Simulation summary

Task: estimate the PBEsol+D3(BJ) result for β-GaSe in P63/mmc.
Answer: calculated largest spacing between adjacent energy levels near the Fermi level 0.802 eV and calculated energy separation between the highest filled and lowest empty states 0.802 eV
When it is measured, the band gap is 2.0 eV.

Q: What does LDA give for neutral V_Mg (site 2 of 4) in monoclinic MgZnSe₂ in Cm (32-atom cell) (remark: doubtful)?
A: The net μ_spin per cell is 0.342 μ_B and the highest spin moment of any atom is 0.182 μ_B.

Q: What does PBEsol give for the (11-20) surface of BaSiF6 in R-3m (7.2 Å film)?
A: The IP is 8.83 eV.

Q: What does PBEsol give for the (10-10) facet of trigonal Ag₅Cu in P-3m1 (12.3 Å film)?
A: The work function Φ is 4.42 eV.

Task: estimate the LDA result for the (010) facet of orthorhombic La₃Al₃Si in Imm2 (4.4 Å film) (remark: doubtful: it includes the strain energy of another functional's geometry).
Answer: surface energy per unit area 1.20 J/m2

Q: What does HSE06 give for a neutral Al vacancy in MgZr3Pt2PdAl2 in Cm (27-atom cell, from the pure elements) (remark: doubtful: it includes the strain energy of another functional's geometry)?
A: The ΔEf is 2.76 eV.

Task: estimate the r2SCAN+D3(BJ) result for neutral V_Se (site 3 of 3) in monoclinic Hf₂Zr₂S₅Se₃ in Pm (24-atom cell) (remark: doubtful: the moment doesn't fit the electron count, so bands are partly filled on this k-mesh).
Answer: net μ_spin per cell 1.578 μ_B and highest spin moment of any atom 0.264 μ_B

Q: What does HSE06 give for S_Br (5-fold site) in tetragonal Rb₂HfClBr₅ in I4mm (1 in 20)?
A: The calculated largest spacing between adjacent energy levels near the Fermi level is 2.194 eV, the calculated energy separation between the highest filled and lowest empty states is 2.194 eV, the net μ_spin per cell is 1 μ_B and the highest spin moment of any atom is 0.597 μ_B.

Task: estimate the PET-OMAD-S (machine-learned potential) result for tetragonal TaNbW₄Mo₁₀ in P4/mmm.
Answer: enthalpy of formation -0.05 eV atom⁻¹

Task: estimate the r2SCAN result for the (100) surface of Ga2I3 in P21/c (12.8 Å film).
Answer: calculated Eg (direct) 2.460 eV

Task: estimate the MACE-MPA-0 (machine-learned potential) result for Ag substituting for Cu (site 2 of 2) in Cu3Al in Pmmn (1 in 24).
Answer: substitution energy 0.54 eV

Task: estimate the PBEsol result for Pt2Ni2CuRu3 in I4mm.
Answer: mean density of states in a window of roughly ±0.4 eV centred on EF 1.434 states/eV per atom, modulus of rigidity (Hill average) 120.8 GPa, aggregate Young's modulus Y (VRH) 315.6 GPa, frequency of the highest optical mode at Γ in the computed cell 236.9 1/cm, formation energy referenced to the P4mm phases of PtNiCu₂ and PtNiRu₂ 111.9 meV atom⁻¹ and VRH Poisson's ratio 0.306